{"compound": "Sn2HfSiO8", "space_group": "Cmm2", "method": "PBEsol", "remark": "without LO-TO splitting", "ω_max(Γ) [cm⁻¹]": 800}
{"compound": "MgCdSeS", "space_group": "I41md", "method": "HSE06", "mass density [g/cc]": 5.036, "average nearest-neighbor distance ⟨d_NN⟩ [Å]": 2.650, "a-axis lattice constant [Å]": 5.461, "cell parameter along the c axis [Å]": 10.96, "S–neighbour distance averaged over the 6 closest atoms [Å]": 2.703, "Se–neighbour distance averaged over the 6 closest atoms [Å]": 2.768}
{"compound": "V2MoO8", "space_group": "Cmm2", "system": "uniaxial strain ε = +2% along [100]", "method": "PBEsol", "cell volume per atom [A^3/atom]": 13.0, "experimental value": "unstrained V2MoO8 (Cmm2): volume 13.18 Å³/atom (diffraction)"}
{"compound": "IrWO5", "space_group": "I4mm", "method": "PBEsol", "remark": "doubtful", "mass density [g/cc]": 6.189, "cell parameter along the c axis [Å]": 8.931, "average of the 5 shortest interatomic distances from the Ir site [Å]": 1.936}
{"compound": "Cd2HgSTe2", "space_group": "Cm", "method": "PBEsol", "remark": "without LO-TO splitting", "ω_max(Γ) [cm⁻¹]": 257}
{"compound": "HgBiOS", "space_group": "C2", "method": "r²SCAN", "lowest q = 0 optical phonon frequency ν_opt (minus sign if imaginary) [cm⁻¹]": 11.02, "mean electronic dielectric constant ε_∞": 8.467, "directionally averaged long-wavelength refractive index": 2.910}
{"compound": "NiSnF6", "space_group": "R-3", "system": "under 10 GPa pressure", "method": "PBEsol+DMFT", "calculated bandgap [eV]": 5.97}
{"compound": "ScGa3O6", "space_group": "P-6m2", "method": "LDA", "remark": "doubtful: it includes the strain energy of another functional's geometry", "E_f [eV atom⁻¹]": -2.45}
{"compound": "Ca2H2BrI", "space_group": "P4mm", "method": "HSE06", "elastic stiffness constant C13 [GPa]": 3.03, "elastic stiffness constant C33 [GPa]": 4.14, "elastic stiffness constant C44 [GPa]": 2.80, "ν_VRH": 0.188, "longitudinal wave speed c_L in a polycrystal [km s⁻¹]": 2.641, "S-wave velocity of the polycrystalline material [km s⁻¹]": 1.637}
{"compound": "BaAg2Pb2", "space_group": "I4/mmm", "method": "PET-OMAD-S (machine-learned potential)", "E_f [eV atom⁻¹]": -0.25}
{"compound": "NaAgLiSb", "space_group": "P63mc", "system": "-0.5% biaxial strain in the (0001) plane", "method": "PBEsol", "E_strain [meV per atom]": 0.315, "average in-plane stress (tensile positive) [GPa]": -0.478}
{"compound": "PbTl2Se2O8", "space_group": "R-3m", "method": "PBEsol", "elastic stiffness constant C13 [GPa]": 23.60, "elastic stiffness constant C33 [GPa]": 50.79, "elastic stiffness constant C44 [GPa]": 11.09, "ν_VRH": 0.382, "longitudinal wave speed c_L in a polycrystal [km s⁻¹]": 2.604, "S-wave velocity of the polycrystalline material [km s⁻¹]": 1.136}
{"compound": "RbClF2", "space_group": "R-3m", "method": "TASK", "remark": "doubtful", "hole eff. mass (directional harmonic avg.) [m_e]": 4.431}
{"compound": "BaO", "space_group": "P63/mmc", "method": "HSE06+BSE", "refractive index at 589 nm including excitonic effects": 2.086, "experimental value": "BaO (Fm-3m): refractive index 1.98 (at 589 nm, made by fusion)"}
{"compound": "Cs2Cd2SnTe4", "space_group": "C2/m", "system": "ε = -3% along [100], all other strain components zero", "method": "PBEsol", "static dielectric constant κ": 20.3}
{"compound": "LaAuAl3", "space_group": "I4mm", "method": "r²SCAN", "a-axis lattice constant [Å]": 4.374, "cell parameter along the c axis [Å]": 10.90, "mass density [g/cc]": 6.640, "average nearest-neighbor distance ⟨d_NN⟩ [Å]": 2.676, "experimental value": "a = 4.366 Å (295 K)"}
{"compound": "Ta4CN", "space_group": "P-3m1", "method": "PBEsol", "E_f [eV atom⁻¹]": -0.81}
{"compound": "Ca3AlO", "space_group": "Pm-3m", "method": "PBEsol", "E_f [eV atom⁻¹]": -1.33}
{"compound": "Al3P2As", "space_group": "P3m1", "system": "+1.5% biaxial strain in the (0001) plane", "method": "PBEsol", "calculated bandgap [eV]": 1.31}
{"compound": "Pb2CdSnTe4", "space_group": "R3m", "method": "HISS", "calculated minimum direct energy gap [eV]": 1.239, "hole eff. mass (directional harmonic avg.) [m_e]": 0.444}
{"compound": "Mg3Nb2O8", "space_group": "C2/m", "method": "HISS", "Debye temperature derived from elastic moduli [K]": 550.9}
{"compound": "IrSn", "space_group": "Cmcm", "method": "PET-MAD-S 1.6 (machine-learned potential)", "highest Γ-point phonon frequency of the simulation cell [cm⁻¹]": 201.3}
{"compound": "K2PdO3", "space_group": "C2/m", "method": "r2SCAN+D3(BJ)-ATM", "lowest q = 0 optical phonon frequency ν_opt (minus sign if imaginary) [cm⁻¹]": 56.47}
{"compound": "K2BaSrI6", "space_group": "C2/m", "method": "LDA", "remark": "doubtful: it includes the strain energy of another functional's geometry", "ΔH_mix relative to KSrI3 (Cmcm) and KBaI3 (Cmcm) [meV per atom]": 0.020}